First-principles data

[DFT (LDA)] tetragonal CsO2, external pressure of 2 GPa: volume = 19.5 A^3/atom; vs lab value: CsO2 (I4/mmm) at ambient pressure: volume 24.55 Å³/atom (diffraction)